SrCaSe₂ (space group No. 129) / r²SCAN+rVV10 / gap slope with pressure -46.4 meV/GPa / theoretical gap slope with log volume 2.30 eV / theoretical least direct gap slope with log volume 2.30 eV / hydrostatic bulk modulus 49.6 GPa
Nb₂WO₇F (space group No. 65) / r²SCAN+U / volume 11.9 Å³/atom
K₂Pd(CN)₄ (potassium tetracyanopalladate) (space group No. 14) / r2SCAN / volume 20.3 Å³/atom; vs expt.: volume = 20.44 Å³/atom (diffraction)
CrMnFe (space group No. 164) / r2SCAN / nearest neighbours (Fe–Fe) 2.47 Å / nearest neighbours (Cr–Mn) 2.51 Å
Ti₂IrZn₅ (space group No. 55) / r2SCAN / states at the Fermi level per eV per atom of its element (Ti 3d) 1.27 / states at the Fermi level per eV per atom of its element (Ir 5d) 0.43 / states at the Fermi level per eV per atom of its element (Zn 3d) 0.013
TiO₂ (titania) (space group No. 60) / r2SCAN / elastic constant (C11) 274 GPa / elastic constant (C12) 154 GPa / elastic constant (C13) 149 GPa / elastic constant (C22) 331 GPa / elastic constant (C23) 140 GPa / elastic constant (C33) 413 GPa
MnNi₂Pt₆ (space group No. 12) / r2SCAN / largest spin moment within a sphere 3.93 μB
HfZnGa (space group No. 194) / r2SCAN / elastic constant (C11) 242 GPa / elastic constant (C12) 67.0 GPa / elastic constant (C13) 86.7 GPa / elastic constant (C33) 194 GPa / elastic constant (C44) 106 GPa